{"compound": "ZrCoInGa4", "space_group": "P4/mmm", "method": "r2SCAN", "mean atomic volume [Å³/atom]": 16.9}
{"compound": "Tl2FeAlO4", "space_group": "I-4, tetragonal", "method": "r2SCAN+rVV10", "mean atomic volume [Å³/atom]": 15.6}
{"compound": "Ba2Ta4O11", "space_group": "Pm, monoclinic", "method": "PBE", "mean atomic volume [Å³/atom]": 13.5}
{"compound": "Y4CI5", "space_group": "C2/m, monoclinic", "method": "r2SCAN+D4", "mean atomic volume [Å³/atom]": 30.8}
{"compound": "Y3RhTe4", "space_group": "R3m, rhombohedral", "method": "r2SCAN+rVV10", "mean atomic volume [Å³/atom]": 30.8}
{"compound": "Li13Ni2N5", "space_group": "P-3m1, trigonal", "method": "r2SCAN", "mean atomic volume [Å³/atom]": 10.8}
{"compound": "β-ditantalum nitride", "system": "no spin", "method": "PBE", "mean atomic volume [Å³/atom]": 13.5}
{"compound": "scheelite-type sodium pertechnetate", "space_group": "I41/a, tetragonal", "method": "PBE", "mean atomic volume [Å³/atom]": 14.9}
{"compound": "BaCaSn", "space_group": "Pnma", "method": "HSE06", "mean atomic volume [Å³/atom]": 38.3}
{"compound": "FeCl2 (ferrous chloride)", "space_group": "R-3, rhombohedral", "method": "PBE", "mean atomic volume [Å³/atom]": 23.1, "experiment": "FeCl2 (R-3m): volume 21.91 Å³/atom (diffraction)"}
{"compound": "Cs4BiBr3", "space_group": "Imma, orthorhombic", "method": "HSE06+D3", "mean atomic volume [Å³/atom]": 39.7}
{"compound": "HfNbF3", "space_group": "Pmmm, orthorhombic", "method": "r2SCAN", "mean atomic volume [Å³/atom]": 20.4}
{"compound": "CaNi2Ga", "space_group": "P63/mmc", "method": "r2SCAN+rVV10", "mean atomic volume [Å³/atom]": 17.5}
{"compound": "Sr2CrRuO6", "space_group": "Fm-3m", "method": "r2SCAN+rVV10", "mean atomic volume [Å³/atom]": 11.6}
{"compound": "KAg2PS4", "space_group": "I-42m, tetragonal", "method": "HSE06", "mean atomic volume [Å³/atom]": 23.2, "experiment": "volume 22.56 Å³/atom (diffraction)"}
{"compound": "KBaTa2S6", "space_group": "P-3, trigonal", "method": "r2SCAN", "mean atomic volume [Å³/atom]": 24.4}
{"compound": "EuNbN2", "space_group": "Fd-3m, cubic", "method": "r2SCAN", "mean atomic volume [Å³/atom]": 12.8}
{"compound": "HgInGaTe4", "space_group": "I-4, tetragonal", "method": "r2SCAN+rVV10", "mean atomic volume [Å³/atom]": 33.2}
{"compound": "Rb2LuAuBr6", "space_group": "I4/mmm", "method": "r2SCAN+rVV10", "mean atomic volume [Å³/atom]": 34.1}
{"compound": "KSrBi", "space_group": "F-43m, cubic", "method": "PBE", "mean atomic volume [Å³/atom]": 45.7}
{"compound": "KZnN", "space_group": "P63/mmc, hexagonal", "method": "r2SCAN+rVV10", "mean atomic volume [Å³/atom]": 16.2}
{"compound": "RhVO4 (rhodium vanadate)", "space_group": "I41md, tetragonal", "method": "r2SCAN", "mean atomic volume [Å³/atom]": 10.1}
{"compound": "CrAsTe3", "space_group": "R3m, rhombohedral", "method": "r2SCAN+rVV10", "mean atomic volume [Å³/atom]": 26.5}
{"compound": "CsVCl3 (cesium vanadium trichloride)", "space_group": "P63/mmc, hexagonal", "method": "r2SCAN", "mean atomic volume [Å³/atom]": 27.7, "experiment": "volume 27.28 Å³/atom (diffraction)"}
{"compound": "Mg7NiO8", "space_group": "P4/mmm, tetragonal", "method": "r2SCAN+U", "mean atomic volume [Å³/atom]": 9.3}
{"compound": "La6Co13Pb", "space_group": "I4/mcm, tetragonal", "method": "r2SCAN", "mean atomic volume [Å³/atom]": 19.1}
{"compound": "Sr2LaInS4", "space_group": "Cmmm, orthorhombic", "method": "r2SCAN+rVV10", "mean atomic volume [Å³/atom]": 27.9}
{"compound": "HoSF", "space_group": "P4/nmm, tetragonal", "method": "PBE", "mean atomic volume [Å³/atom]": 16.1, "experiment": "volume 16.11 Å³/atom (diffraction)"}
{"compound": "Cu2Mn3Te4", "space_group": "P-42m, tetragonal", "method": "r2SCAN+rVV10", "mean atomic volume [Å³/atom]": 25.5}
{"compound": "KTlCl2", "space_group": "P4/mmm, tetragonal", "method": "r2SCAN+rVV10", "mean atomic volume [Å³/atom]": 31.3}
{"compound": "Cs3MgInSn3", "space_group": "Pmn21, orthorhombic", "method": "PBE", "mean atomic volume [Å³/atom]": 47.4}
{"compound": "CaY2As2Br2", "space_group": "R-3m", "method": "PBE", "mean atomic volume [Å³/atom]": 30.7}